formula	symmetry	case	functional	result	measured
NbMoSe4	P-3m1	-2% uniaxial strain along [11-20]	r2SCAN+D3(BJ)	lattice constant a 3.377 Å; lattice constant c 25.87 Å; density 6.648 g/cm³; mean distance to the nearest neighbour 2.551 Å; shortest distance from Mo to its first shell of neighbours 2.531 Å; longest distance from Mo to its first shell of neighbours 2.550 Å	-
Pb2Se3	R-3c	-0.5% biaxial strain in the (0001) plane	r2SCAN+rVV10	lattice constant a 7.272 Å; lattice constant c 19.87 Å; density 7.130 g/cm³; mean distance to the nearest neighbour 2.865 Å; shortest distance from Se to its first shell of neighbours 2.865 Å; longest distance from Se to its first shell of neighbours 2.972 Å	-
Bi2S2Se	R-3m	-	rev-vdW-DF2	lattice constant a 4.086 Å; lattice constant c 28.11 Å; density 6.876 g/cm³; mean distance to the nearest neighbour 2.820 Å	-
RuIrNi2Al4 intermetallic	Pmm2	biaxial ε∥ = +0.75%, (001) plane	r²SCAN	lattice constant a 3.005 Å; lattice constant b 4.143 Å; lattice constant c 8.176 Å; density 8.460 g/cm³; mean distance to the nearest neighbour 2.503 Å; shortest distance from Ir to its first shell of neighbours 2.535 Å	-
ZrRu3N4	Cmmm	at 3 GPa	r²SCAN	lattice constant a 5.697 Å; lattice constant b 8.723 Å; lattice constant c 3.281 Å; density 9.177 g/cm³; mean distance to the nearest neighbour 2.131 Å; shortest distance from Ru to its first shell of neighbours 2.078 Å	-
GaIn5P4Sb2	Cm	biaxial ε∥ = -0.8%, (001) plane	r²SCAN	lattice constant a 15.77 Å; lattice constant b 4.221 Å; lattice constant c 10.24 Å; density 5.117 g/cm³; mean distance to the nearest neighbour 2.539 Å; shortest distance from Ga to its first shell of neighbours 2.369 Å	-
hafnium zirconium titanium telluride HfZrTi2Te8	P2/m	-	r2SCAN+D3(BJ)	lattice constant a 6.725 Å; lattice constant b 3.884 Å; lattice constant c 26.40 Å; density 6.676 g/cm³; mean distance to the nearest neighbour 2.802 Å; β of the conventional cell 90.06 °	-
silver bismuth sulfide AgBiS	P1	-	GGA-PBEsol	lattice constant a 4.342 Å; lattice constant b 5.629 Å; lattice constant c 6.439 Å; density 7.750 g/cm³; mean distance to the nearest neighbour 2.547 Å; shortest distance from Ag to its first shell of neighbours 2.420 Å	-
Ag7Al intermetallic	I4/mmm	-	r²SCAN	lattice constant a 4.085 Å; lattice constant c 16.28 Å; density 9.560 g/cm³; mean distance to the nearest neighbour 2.860 Å	-
FK3Te	Pm-3m	-	r²SCAN	lattice constant a 5.256 Å; density 3.018 g/cm³; mean distance to the nearest neighbour 2.846 Å	a = 5.255 Å (powder X-ray diffraction)
Pt2Au3	R-3m	at 2 GPa	r²SCAN	lattice constant a 2.835 Å; lattice constant c 35.34 Å; density 19.87 g/cm³; mean distance to the nearest neighbour 2.835 Å; shortest distance from Au to its first shell of neighbours 2.835 Å; longest distance from Au to its first shell of neighbours 2.913 Å	-
h-BN	P6_3/mmc	-3.6% [1-100] uniaxial strain	r2SCAN+rVV10	lattice constant a 2.440 Å; lattice constant c 6.506 Å; density 2.404 g/cm³; mean distance to the nearest neighbour 1.408 Å; shortest distance from N to its first shell of neighbours 1.408 Å; longest distance from N to its first shell of neighbours 1.434 Å	unstrained BN (hexagonal, P63/mmc): a = 2.5, c = 6.66 Å (298 K), density 2.27 g/cm³ (ceramic, sintered)
LuOSi	R-3m	-	HSE	lattice constant a 3.723 Å; lattice constant c 24.52 Å; density 7.415 g/cm³; mean distance to the nearest neighbour 2.264 Å; shortest distance from O to its first shell of neighbours 2.214 Å; longest distance from O to its first shell of neighbours 2.261 Å	-
rock-salt ThN	Fm-3m	-	r²SCAN	lattice constant a 5.169 Å; density 11.83 g/cm³; mean distance to the nearest neighbour 2.585 Å	a = 5.159 Å (NaCl type, 298 K, melted, up to 1.2% oxygen impurity, Debye-Scherrer X-ray diffraction), density 11.9 g/cm³
spinel CdCr2S4	Fd-3m	-	GGA-PBEsol	lattice constant a 10.16 Å; density 4.369 g/cm³; mean distance to the nearest neighbour 2.401 Å	a = 10.19 Å (spinel), density 4.26 g/cm³ (spinel, X-ray)
Ge7Si2C	R3m	-	r²SCAN	lattice constant a 3.833 Å; lattice constant c 47.17 Å; density 4.785 g/cm³; mean distance to the nearest neighbour 2.296 Å	-
Ba3SrNi4O8	Imm2	-0.5% uniaxial strain along [001]	r²SCAN	lattice constant a 5.681 Å; lattice constant b 9.494 Å; lattice constant c 9.047 Å; density 5.870 g/cm³; mean distance to the nearest neighbour 2.073 Å; shortest distance from O to its first shell of neighbours 1.875 Å	-
B2GaIn4P7	Imm2	biaxial ε∥ = +3%, (010) plane	r²SCAN	lattice constant a 3.928 Å; lattice constant b 26.85 Å; lattice constant c 5.619 Å; density 4.301 g/cm³; mean distance to the nearest neighbour 2.282 Å; shortest distance from B to its first shell of neighbours 1.977 Å	-
copper magnesium chloride Cu2MgCl4	Aem2	under an applied pressure of 1 GPa	GGA-PBEsol	lattice constant a 7.307 Å; lattice constant b 7.611 Å; lattice constant c 10.44 Å; density 3.355 g/cm³; mean distance to the nearest neighbour 2.271 Å; shortest distance from Mg to its first shell of neighbours 2.326 Å	-
Xe	Fm-3m	-	HSE06+D3	lattice constant a 6.601 Å; density 3.032 g/cm³; mean distance to the nearest neighbour 4.667 Å	a = 6.24 Å (fcc); Xe (fcc, Fm-3m): density 3.78 g/cm³ (4 K)
cobalt iron bismuth oxide CoFeBi2O8	Cmmm	biaxial ε∥ = +0.75%, (100) plane	r²SCAN	lattice constant a 6.485 Å; lattice constant b 6.580 Å; lattice constant c 6.618 Å; density 7.769 g/cm³; mean distance to the nearest neighbour 1.931 Å; shortest distance from Bi to its first shell of neighbours 2.130 Å	-
Gd2Cu2In intermetallic	P4/mbm	-	GGA-PBEsol	lattice constant a 7.438 Å; lattice constant c 3.761 Å; density 8.881 g/cm³; mean distance to the nearest neighbour 2.748 Å	a = 7.523, c = 3.81 Å (polycrystal, powder X-ray diffraction)
LaZn4Ga2 intermetallic	Cmmm	-	r²SCAN	lattice constant a 4.238 Å; lattice constant b 14.11 Å; lattice constant c 4.210 Å; density 7.125 g/cm³; mean distance to the nearest neighbour 2.639 Å; shortest distance from La to its first shell of neighbours 3.242 Å	-
SrMnSb2	P4/nmm	-	r²SCAN	lattice constant a 4.406 Å; lattice constant c 11.70 Å; density 5.643 g/cm³; mean distance to the nearest neighbour 3.018 Å; shortest distance from Sr to its first shell of neighbours 3.435 Å; longest distance from Sr to its first shell of neighbours 3.898 Å	-